rock salt zirconium nitride / DFT-PBE / density of electronic states g(E) within roughly 0.2 eV on either side of the Fermi level 0.321 states/eV per atom / ⟨v_F⟩ 10.55 10⁵ m/s
wurtzite zinc telluride (No. 186), uniaxial [0001] strain of +0.8% / PET-OMAD-S+D3(BJ) (machine-learned potential) / average lattice thermal conductivity at 300 K 17.72 W m-1 K-1 / in-plane (⊥ c) lattice thermal conductivity at 300 K 16.95 W m-1 K-1 / lattice thermal conductivity parallel to c (300 K) 19.25 W m-1 K-1 / direction-averaged lattice contribution to the thermal conductivity at 300 K with every element isotopically pure 18.54 W m-1 K-1 [lab value: unstrained ZnTe (F-43m): thermal conductivity = 18 W/(m K) (300 K), thermal conductivity = 0.18 W/(cm K) (300 K, lattice part)]
KH (Fm-3m) / DFT-PBEsol / theoretical minimum direct band gap 3.248 eV
ZrTa3C4 (Pm-3m) / PET-OMAD-S (machine-learned potential) / Voigt–Reuss–Hill shear modulus 157.5 GPa / isotropic Young's modulus in the Voigt–Reuss–Hill (VRH) scheme 398.5 GPa / maximum zone-centre vibrational frequency of the computational cell 667.1 1/cm / ΔH_mix relative to ZrC (Fm-3m) and TaC (Fm-3m) -23.05 meV/atom / Voigt-Reuss-Hill Poisson ratio ν_VRH 0.265 / longitudinal wave velocity of the polycrystalline aggregate 6.271 km/s
cubic aluminum (No. 225), under biaxial strain of +0.75% in the (001) plane / DFT-PBEsol / density of electronic states g(E) within roughly 0.2 eV on either side of the Fermi level 0.387 states/eV per atom / ⟨v_F⟩ 14.92 10⁵ m/s / intraband plasma frequency ω_p (isotropic average) 12.47 eV / ω_p (basal plane) 12.53 eV / c-axis Drude plasma frequency 12.36 eV / bulk resistivity × MFP, directional mean 4.971 10⁻¹⁶ Ω m² [lab value: unstrained Al (Fm-3m): plasma energy = 12.5 eV (Drude fit to optical data), plasma energy = 14.98 eV, plasma energy = 12.3 eV (Drude fit to optical data), product of resistivity and mean free path = 7.6 10⁻¹⁶ Ω m² (single crystal, by Fuchs' model, residual resistivity against thickness)]
hexagonal tungsten carbide, under an applied pressure of 5 GPa / PET-OMat-S (machine-learned potential) (remark: without LO-TO splitting) / highest Γ-point phonon frequency 625 1/cm
cubic NbWMo2 (No. 225) / DFT-r2SCAN / theoretical E_g 0.00 eV
α-boron, under an applied pressure of 10 GPa / PBE+D3 / volume per atom 6.9 Å³/atom [lab value: B (R-3m) at ambient pressure: volume = 7.32 Å³/atom (diffraction)]
orthorhombic Mg3ZnF8 (No. 71) / PET-OMAD-S (machine-learned potential) / maximum zone-centre vibrational frequency of the computational cell 505.3 1/cm / ΔH_mix relative to MgF2 (P42/mnm) and ZnF2 (P42/mnm) 2.093 meV/atom
L12 PdCu3 (Pm-3m) / PET-OMAD-S (machine-learned potential) / Voigt–Reuss–Hill shear modulus 55.69 GPa / isotropic Young's modulus in the Voigt–Reuss–Hill (VRH) scheme 150.2 GPa / stiffness matrix element C11 203.0 GPa / stiffness matrix element C12 145.9 GPa / stiffness matrix element C44 86.85 GPa / maximum zone-centre vibrational frequency of the computational cell 257.7 1/cm
cubic perovskite cesium calcium fluoride (No. 221), under an applied pressure of 6 GPa / DFT-r2SCAN / volume per atom 17.0 Å³/atom
hexagonal molybdenum phosphide, +1.6% [0001] uniaxial strain, lateral dimensions fixed / DFT-PBEsol / phonon-limited basal-plane resistivity at 300 K 12.33 μΩ-cm / phonon-limited electrical resistivity ρ_c at 300 K 8.921 μΩ-cm / EPC constant λ 0.278 / electron mean free path λ (300 K) 10.61 nm
face-centered cubic gold, under biaxial strain of -1.5% in the (110) plane / EAM (force field) / volume per atom 16.8 Å³/atom [lab value: unstrained Au (Fm-3m): volume = 16.96 Å³/atom (diffraction)]
tetragonal TaAgCuAl (No. 99) / SevenNet-0 (machine-learned potential) (remark: doubtful: it relaxed to a cell whose proportions differ from the given one's by over 8%) / formation energy -0.08 eV atom⁻¹
tetragonal RhPtCuAl3 (No. 99) / DFT-PBEsol / density 9.090 g cm⁻³ / average nearest-neighbor distance 2.585 angstrom / lattice parameter a 3.018 angstrom / c-axis length 8.875 angstrom / Cu-site bond length averaged over the 8 nearest neighbours 2.577 angstrom
zinc-blende GaAs (F-43m), at 0.5 GPa / DFT-PBEsol / average lattice thermal conductivity at 300 K 38.64 W m-1 K-1 / direction-averaged lattice contribution to the thermal conductivity at 300 K with every element isotopically pure 39.47 W m-1 K-1 [lab value: GaAs (F-43m) at ambient pressure: thermal conductivity = 46 W/(m K) (typical value)]
Na3As-type lithium phosphide, under biaxial strain of +1.5% in the (11-20) plane / DFT-PBE / volume per atom 15.1 Å³/atom [lab value: unstrained Li3P (P63/mmc): volume = 14.63 Å³/atom (167 K, diffraction)]
tetragonal TiRuAgGa (No. 119), in the unit cell of TiRuAgAl / DFT-PBEsol / stiffness matrix element C13 128.5 GPa / stiffness matrix element C33 227.0 GPa / stiffness matrix element C44 55.95 GPa / intraband plasma frequency ω_p (isotropic average) 4.446 eV / ω_p (basal plane) 4.605 eV / c-axis Drude plasma frequency 4.108 eV
cubic MoNiAl2 (No. 225) / DFT (LDA) / compression modulus 179 GPa
AlB2-type zirconium diboride / DFT-r2SCAN / theoretical E_g 0.00 eV
VNbCN (R3m) / DFT-r2SCAN / formation energy -0.89 eV atom⁻¹
fluorite-type PtGa2 (No. 225), under biaxial strain of -1% in the (110) plane / DFT-PBEsol / electron-phonon resistivity at 300 K 11.1 μΩ-cm [lab value: unstrained PtGa2 (Fm-3m): resistivity = 19.05 μΩ cm (single crystal, 293 K, four-probe)]
NiAs-type PtSn, under an applied pressure of 4 GPa / LAK / density of electronic states g(E) within roughly 0.2 eV on either side of the Fermi level 0.338 states/eV per atom / ⟨v_F⟩ 10.41 10⁵ m/s
Mo2AsB (P-6m2) / PET-OMAD-S (machine-learned potential) / volume per atom 13.3 Å³/atom